[MACE-MPA-0 (machine-learned potential)] Sn3Si2GeO12 in P2, #3: θ_D from elastic constants = 289.8 K
[GGA-PBEsol] vacancy-ordered double perovskite cesium hexaiodoplatinate, neutral missing Cs atom, 36-atom host supercell (remark: doubtful: the moment doesn't fit the electron count, so bands are partly filled on this k-mesh): net spin magnetic moment per cell = 0.741 μB, largest on-site spin moment = 0.019 μB
[GGA-PBEsol] SnGe2Te3 in Cm, #8, (010) surface plane, 6.4 Å thin film: electron affinity (EA) = 4.17 eV
[PET-OMat-S (machine-learned potential)] PdIrSi2 in Pmn2_1, #31, (100) surface plane, 8.7 Å thin film: surface energy γ = 1.67 J/m2
[GGA-PBEsol] In3NPSb in P3m1, #156, (11-20) surface plane, 6.1 Å thin film: VBM depth below vacuum = 4.67 eV
[GGA-PBE] Cu2AgNi in P2_1/m, #11, (010) surface plane, 6.6 Å thin film: calculated band gap = 0.00 eV
[GGA-PBEsol] monoclinic KO3Cl in P2_1/m, #11: calculated largest gap near E_F = 5.386 eV, calculated energy separation between the highest filled and lowest empty states = 5.386 eV; vs expt.: band gap = 8.0 eV (reflection and photoemission yield spectra)
[WC] beta-germanium(IV) nitride in P6_3/m, #176, (0001) surface plane, 4.7 Å thin film: VBM depth below vacuum = 6.16 eV
[r2SCAN+D3(BJ)] GaB4P5 in Cm, #8, neutral Ga-on-P antisite (site 1 of 5), 30-atom host supercell: calculated largest gap near E_F = 0.323 eV, calculated energy separation between the highest filled and lowest empty states = 0.000 eV
[MACE-MPA-0 (machine-learned potential)] Cd2Mg2Se3Te in Pmm2, #25, neutral O at an interstitial site, supercell size: 32 atoms, reference: pure elements (remark: doubtful): ΔE_f = -1.41 eV
[GGA-PBEsol] NbVC2 in P4/mmm, #123, (110) surface plane, 4.4 Å thin film: N(E) within ~0.2 eV of E_F = 0.490 states/eV per atom
[GGA-PBE] indium(III) antimonide in P3m1, #156, Ga-on-In substitution, on 1 of 18 sublattice sites: energy of substitution = 0.02 eV
[GGA-PBE] TiZrGeSi3 in C2, #5, (100) surface plane, 4.3 Å thin film: N(E) within ~0.2 eV of E_F = 0.524 states/eV per atom
[HSE06@PBE] α-quartz SiO2 in P3121, neutral O interstitial, 27-atom cell: calculated largest gap near E_F = 7.109 eV, calculated energy separation between the highest filled and lowest empty states = 7.109 eV; vs expt.: undoped SiO2 (quartz, P3121): band gap = 9.0 eV (approximate)
[LDA] Co2GaAl in P4/mmm, (110) surface, 4.1 Å film: workfunction = 4.88 eV
[GGA-PBE] V2Nb2CN3 in P1, #1, neutral missing N atom (next to 2 Nb and 4 V), supercell size: 32 atoms, reference: pure elements: ΔE_f = 1.19 eV
[PET-OMat-S (machine-learned potential)] Co2Hf in Fd-3m, #227, neutral missing Co atom, 24-site supercell, μ_Hf at the Hf-rich limit: ΔE_f = 1.51 eV
[r2SCAN+D3(BJ)-ATM] ordered Sc0.5Al0.5N in P4/mmm, #123, (110) surface plane, 19.3 Å thin film: electron affinity (EA) = 2.33 eV
[AM05] NiCoGeSi in Pmc2_1, #26, (010) surface plane, 17.7 Å thin film (remark: doubtful: it includes the strain energy of another functional's geometry): surface energy γ = 2.27 J/m2
[SevenNet-l3i5+D3(BJ) (machine-learned potential)] indium(III) arsenide in P3m1, #156, neutral H at an interstitial site, supercell size: 36 atoms, reference: pure elements: ΔE_f = 1.09 eV
[LDA] ordered W0.5Mo0.5Te2 in Cm, #8, atomically thin sheet, 1 monolayer: electron affinity (EA) = 3.89 eV
[optB86b-vdW] ordered Bi2S1.5Te1.5 in Cm, #8, atomically thin sheet, 2 monolayers (remark: doubtful): electron affinity (EA) = 4.48 eV
[GGA-PBEsol] Cd4ZnMgO6 in Cm, #8: atomic volume = 14.6 A^3/atom
[AM05] titanium monosilicide in Cmmm, #65, (010) surface plane, 12.7 Å thin film: N(E) within ~0.2 eV of E_F = 0.668 states/eV per atom
[AM05] NiCoHfSi2 in I-4m2, #119, (100) surface plane, 7.4 Å thin film (remark: doubtful: it includes the strain energy of another functional's geometry): surface energy γ = 2.74 J/m2
[HSE06@PBE] GaIn2Se2S in Cm, #8, atomically thin sheet, 2 monolayers: electron affinity (EA) = 4.38 eV
[GGA-PBE] PdCo2, (110)-oriented slab, ~7 Å slab cut parallel to {100} of the cubic parent structure, with Cu occupying the outermost Pd sites: N(E) within ~0.2 eV of E_F = 0.911 states/eV per atom, spin polarization ratio near the Fermi energy = -66.75 %, largest on-site spin moment = 1.889 μB
[GGA-PBEsol] GeSiN2O in Cm, Ga substituting for Si, 1 in 6 (remark: doubtful): calculated largest gap near E_F = 3.268 eV
[GGA-PBEsol] ordered AlP0.75As0.25 in Cm, #8: reciprocal of the direction-averaged inverse hole effective mass = 0.315 m_e, G_H = 44.16 GPa, E_Hill = 112.5 GPa
[GGA-PBEsol] Si2CGe in P3m1, neutral C-on-Si antisite (3-fold site), 36-atom cell: N(E) within ~0.4 eV of E_F = 0.241 states/eV per atom
[GGA-PBE] ordered Cd0.25Zn0.75S in P3m1, #156, (11-20) surface plane, 3.9 Å thin film: surface energy γ = 0.26 J/m2
[HSE06] VTl2CS in P-6m2, #187: magnetic moment per atom = 0.20 μB per atom